{"compound": "tetragonal MgO", "space_group": "#136", "method": "HSE", "calculated VBM–CBM gap [eV]": 5.12, "measured": "MgO (Fm-3m): band gap 7.77 eV (reflectance)"}
{"compound": "rhombohedral MgSnBr6", "space_group": "#148", "system": "biaxially strained by -1.5% in the (0001) plane", "method": "r2SCAN+D3(BJ)", "remark": "without LO-TO splitting", "highest-frequency Γ mode without LO–TO splitting [cm-1]": 231}
{"compound": "rhombohedral BaPt2Cd", "space_group": "#166", "method": "PET-OMat-S (machine-learned potential)", "bulk modulus K [GPa]": 53}
{"compound": "rhombohedral ordered Ga1.5Al0.5O3", "space_group": "#148", "method": "HSE", "density ρ [g/cc]": 5.748, "nearest-neighbor distance averaged over all atoms [angstrom]": 1.894, "unit cell dimension a [angstrom]": 8.239, "c lattice constant [angstrom]": 9.795, "average nearest-neighbor distance around Ga (CN = 6) [angstrom]": 2.009}
{"compound": "trigonal Pd3AuInSn", "space_group": "#156", "method": "r2SCAN+SOC", "N(E) within ~0.2 eV of E_F [states/eV per atom]": 0.386}
{"compound": "V5RuGe2", "space_group": "P-4m2", "method": "BEEF-vdW", "formation enthalpy [eV/atom]": -0.41}
{"compound": "rhombohedral Ba2AuN", "space_group": "#166", "method": "GGA-PBEsol", "Voigt–Reuss–Hill shear modulus [GPa]": 18.66, "Young's modulus E in the Hill approximation [GPa]": 48.84, "single-crystal elastic constant C11 [GPa]": 61.53, "single-crystal elastic constant C12 [GPa]": 30.22, "single-crystal elastic constant C13 [GPa]": 30.47}
{"compound": "ZnNi2Si2", "space_group": "I4/mmm", "method": "GGA-PBEsol", "atomic volume [Å³ per atom]": 13.2}
{"compound": "hexagonal Y3Sc3RhSi2", "space_group": "#189", "method": "GGA-PBEsol", "unit cell dimension a [angstrom]": 7.392, "c lattice constant [angstrom]": 4.139, "density ρ [g/cc]": 4.753, "nearest-neighbor distance averaged over all atoms [angstrom]": 2.865}
{"compound": "rhombohedral ordered In0.5Al0.5P0.25Sb0.75", "space_group": "#160", "method": "r²SCAN", "remark": "without LO-TO splitting", "highest-frequency Γ mode without LO–TO splitting [cm-1]": 412}
{"compound": "orthorhombic ScGe2TaO6", "space_group": "#38", "method": "MS1", "atomic volume [Å³ per atom]": 13.7}
{"compound": "rhombohedral BeHg6Se5Te2", "space_group": "#160", "method": "r²SCAN", "lowest optical-branch frequency at the BZ center (negative for an imaginary mode) [cm-1]": 13.05}
{"compound": "monoclinic Li2GeSe3", "space_group": "#9", "method": "HISS", "calculated VBM–CBM gap [eV]": 3.14}
{"compound": "LuGaO3", "space_group": "R32", "method": "HSE", "calculated minimum direct band gap [eV]": 5.045, "hole effective mass (harmonic mean over directions) [mₑ]": 1.787}
{"compound": "tetragonal Pd4Ni", "space_group": "#139", "system": "-1% axial strain in the [110] direction", "method": "LDA", "net magnetic moment μ [μB per atom]": 0.37}
{"compound": "NbVPd2", "space_group": "P4/mmm", "method": "MACE-MPA-0 (machine-learned potential)", "atomic volume [Å³ per atom]": 15.4}
{"compound": "monoclinic Sc2V2O7", "space_group": "#12", "method": "HISS", "calculated VBM–CBM gap [eV]": 1.63}
{"compound": "alpha-CdP2", "method": "PET-OMat-S+D3(BJ) (machine-learned potential)", "atomic volume [Å³ per atom]": 23.0, "measured": "volume 23.07 Å³/atom (diffraction)"}
{"compound": "BaMgAu2In2", "space_group": "P-3m1", "method": "GGA-PBEsol", "N(E) within ~0.2 eV of E_F [states/eV per atom]": 0.475, "Voigt–Reuss–Hill shear modulus [GPa]": 20.79, "Young's modulus E in the Hill approximation [GPa]": 55.64, "single-crystal elastic constant C11 [GPa]": 109.2, "single-crystal elastic constant C12 [GPa]": 69.78, "single-crystal elastic constant C13 [GPa]": 27.79}
{"compound": "orthorhombic Ga3BP4", "space_group": "#38", "method": "GGA-PBEsol", "remark": "doubtful", "effective mass of electrons [mₑ]": 0.38}
{"compound": "ScAlO3 perovskite", "space_group": "#62", "method": "GGA-PBEsol", "formation enthalpy [eV/atom]": -3.36}
{"compound": "tetragonal Ta2Pd", "space_group": "#129", "method": "HSE", "formation enthalpy [eV/atom]": -0.35}
{"compound": "tetragonal CaZn2SSe2", "space_group": "#119", "method": "GGA-PBEsol", "effective mass of electrons [mₑ]": 0.18}
{"compound": "wurtzite BeO", "system": "-1% axial strain in the [1-100] direction", "method": "G0W0+BSE", "refractive index at λ = 589 nm from the Bethe–Salpeter equation": 1.734, "measured": "unstrained BeO (hexagonal, P63mc): refractive index 1.72 (at 589 nm)"}
{"compound": "Ga2Si4O11", "space_group": "P-1", "method": "GW (G0W0@r2SCAN)", "calculated VBM–CBM gap [eV]": 6.71}
{"compound": "trigonal HfO2", "space_group": "#164", "method": "rev-vdW-DF2", "lowest optical-branch frequency at the BZ center (negative for an imaginary mode) [cm-1]": 285.6}
{"compound": "chalcopyrite AgGaTe2", "system": "biaxially strained by -1.5% in the (110) plane", "method": "HSE", "calculated minimum direct band gap [eV]": 1.262, "elastic strain energy [meV/atom]": 3.404, "avg. in-plane stress (+ = tension) [GPa]": -1.185, "measured": "unstrained AgGaTe2 (chalcopyrite, I-42d): band gap 1.32 eV (300 K)"}
{"compound": "tetragonal YZnGa5", "space_group": "#123", "method": "HISS", "lowest optical-branch frequency at the BZ center (negative for an imaginary mode) [cm-1]": 46.46}
{"compound": "CuPt-ordered InAlP2", "space_group": "R3m", "system": "at 3 GPa", "method": "HSE", "calculated minimum direct band gap [eV]": 2.653, "measured": "Al0.5In0.5P (alloy, F-43m): smallest direct gap 2.69 eV (film, 5 K)"}
{"compound": "Cd2HgS2Te", "space_group": "P3m1", "method": "PET-OMat-S (machine-learned potential)", "lowest optical-branch frequency at the BZ center (negative for an imaginary mode) [cm-1]": 21.00, "average lattice thermal conductivity at room temperature [W/mK]": 1.074, "lattice thermal conductivity perpendicular to the c axis at room temperature [W/mK]": 1.271, "κ_L along the c axis at room temperature [W/mK]": 0.680, "average lattice thermal conductivity of the isotopically pure crystal at room temperature [W/mK]": 1.081}
{"compound": "tetragonal Sr2AlBiO6", "space_group": "#87", "method": "r²SCAN", "remark": "doubtful", "hole effective mass (harmonic mean over directions) [mₑ]": 1.288}
{"compound": "monoclinic B4NPAs2", "space_group": "#6", "method": "MACE-MPA-0 (machine-learned potential)", "remark": "doubtful: the cell is unstable against strain in DFT", "θ_D^el [K]": 659.0}